Calculated properties

1. alpha-B6O: HSEsol volume per atom 7.2 Å3/atom; vs experiment: volume 7.37 Å³/atom (diffraction)
2. SmBiW2O9 (space group Pnma): r2SCAN0 volume per atom 14.0 Å3/atom; vs experiment: volume 14.09 Å³/atom (293 K, diffraction)
3. Si: optB86b-vdW volume per atom 20.3 Å3/atom; vs experiment: volume 20.02 Å³/atom (298 K, diffraction)
4. Ba3InS4Cl (space group I4/mcm): BLYP volume per atom 30.7 Å3/atom; vs experiment: volume 27.93 Å³/atom (296 K, diffraction)
5. Sc5Sn3 (space group P63/mcm): vdW-DF-cx volume per atom 22.8 Å3/atom; vs experiment: volume 22.85 Å³/atom (diffraction)
6. IrNa2O3 (space group C2/m, No. 12): PBE+D3 volume per atom 11.3 Å3/atom
7. monoclinic Ti2La2O7: PBEsol volume per atom 12.5 Å3/atom; vs experiment: volume 12.65 Å³/atom (diffraction)
8. karrooite (MgTi2O5) (space group Cmcm): optB86b-vdW volume per atom 11.4 Å3/atom; vs experiment: volume 11.37 Å³/atom (diffraction)